At the r2SCAN level, AlHfNbO6 (P-31c, #163) shows a mean atomic volume of 10.8 A^3/atom.

According to PBEsol, CaSe (R3m, #160) (remark: without LO-TO splitting) has a top zone-centre optical mode of 268 cm⁻¹. In the lab, CaSe (Fm-3m) shows a highest zone-centre phonon of 168 cm⁻¹ (single crystal, infrared reflection).

At the HSE06 level, GaAlB2Sb4 (Pmm2, #25) (under biaxial strain of +3% in the (001) plane) shows a mean atomic volume of 24.1 A^3/atom.

According to HSE06, Sc2HfWO (P4/mmm, #123) has a computed band gap of 0.00 eV.

At the r2SCAN level, AuIn2Sn (I-4m2) shows a density of states within about 0.2 eV of the Fermi energy of 0.393 states/eV per atom, a mean Fermi velocity ⟨vF⟩ of 12.71 10⁵ m/s, a direction-averaged ωp of 8.859 eV, an intraband plasma frequency ωp (E ∥ ab) of 8.935 eV, a free-carrier plasma energy in the c direction of 8.707 eV and a bulk resistivity × MFP, directional mean of 8.807 10⁻¹⁶ Ω m².

At the WC level, ordered In0.5Al0.5Sb (P3m1, #156) (+4.5% biaxial strain in (11-20), no Poisson relaxation) shows a computed band gap of 0.00 eV.

According to PBEsol, RbLiBr2 (R-3m) has a mean atomic volume of 28.7 A^3/atom. Experimentally, RbLiBr2 (Cmcm) has a volume of 31.56 Å³/atom (diffraction).

At the MACE-MPA-0 (machine-learned potential) level, Hf2PbAs3 (P-4m2, #115) shows a largest normal-mode wavenumber at the simulation cell's Brillouin-zone center of 222.9 cm⁻¹.

At the LDA (VWN) level, BeTe (Fm-3m) shows a density of states within about 0.2 eV of the Fermi energy of 0.310 states/eV per atom and a mean Fermi velocity ⟨vF⟩ of 6.576 10⁵ m/s.

According to HSE03, FrRb3Te2 (P-4m2, #115) has a mean atomic volume of 55.2 A^3/atom.

At the DD-r2SCANH level, ordered BeS0.5Se0.5 (P-4m2, #115) (at p = 3 GPa) shows a computed band gap of 3.87 eV.

At the PBEsol level, Hf2V2C3N (Pmmm) shows a bulk modulus B of 268 GPa.

At the HSE06 level, W2NbAl (P42/mmc) (remark: doubtful: it includes the strain energy of another functional's geometry) shows an enthalpy of formation of -0.16 eV per atom.

At the evGW0@r2SCAN level, MgZn2CdS2Se2 (Pm, #6) shows a computed band gap of 2.94 eV.

At the r2SCAN level, Sr2CuN2 (I4/mmm, #139) shows a phonon-limited basal-plane resistivity at room temperature of 26.96 μΩ-cm, a c-axis resistivity due to electron-phonon scattering at room temperature of 71.31 μΩ-cm, an EPC constant λ of 0.198 and an electronic MFP λe (T = 300 K) of 6.463 nm.

According to LDA, WPt5 (P-62m, #189) (at p = 4.5 GPa) has a computed band gap of 0.00 eV.